Calculated properties

formula & space group & system & measured & theory & remark & result \\
\hline
cubic aluminum nitride & F-43m & - & AlN (P63mc): volume 10.43 Å³/atom (diffraction) & r2SCAN & - & cell volume per atom 10.5 Å3/atom \\
Ag2CoSnS4 & Fmm2 & - & - & PBEsol & - & density ρ 5.053 g/cm³; average distance from each atom to its closest neighbor 2.308 Å; a 7.682 Å; lattice parameter b 7.696 Å; cell length c 11.60 Å; ⟨d⟩ from the Ag site to its 4 NNs 2.484 Å \\
molybdenum ditelluride & Pa-3 & - & - & LDA & - & magnetization M 0.57 μB/atom \\
Ga₂AlSbAs₂ & Imm2 & - & - & r2SCAN & - & cell volume per atom 24.9 Å3/atom \\
Pb2ZrGeO6 & I4mm & Amm2 order with 100% unlike pairs & - & PBE+D3(BJ) & - & density ρ 8.746 g/cm³; average distance from each atom to its closest neighbor 2.078 Å; a 5.654 Å; cell length c 8.009 Å \\
NbVN2 & P-6m2 & - & - & WC & - & calculated energy gap 0.00 eV \\
vanadium pentasulfide & Cmmm & at 1.5 GPa & - & revPBE & - & density of states N(E) averaged over approximately EF ± 0.2 eV 0.510 states/eV per atom; spin polarisation of the electronic states near the Fermi level 14.95 %; maximum atom-resolved spin moment 0.618 Bohr magnetons \\
Ti₂AlN₃ & P6₃mc & on the lattice of In2AlN3 & - & PBE & - & lowest zone-centre optic mode frequency (negative when imaginary) 81.98 1/cm \\
ordered In₀.₇₅Ga₀.₂₅Te₀.₅Se₀.₅ & F222 & - & - & PET-MAD-S 1.6 (machine-learned potential) & without LO-TO splitting & highest Γ-point phonon frequency 214 1/cm \\
InI & Cmcm & +0.8% uniaxial strain along [010] & - & HSE06@PBE & - & calculated energy gap 1.69 eV \\
zirconium disulfide & - & two-dimensional (2D) nanosheet, +1.5% biaxial strain in its plane & - & PBEsol & - & strain-induced change in total energy 5.697 meV atom⁻¹; average in-plane stress σ2D (+ tensile, − compressive) 1.717 N/m \\
CuPt-ordered In₀.₅Ga₀.₅Sb & - & +2.4% biaxial strain in the (0001) plane, other dimensions held & - & PBE & - & strain-induced change in total energy 10.51 meV atom⁻¹; average of the two in-plane principal stresses (tension taken as positive) 2.046 GPa \\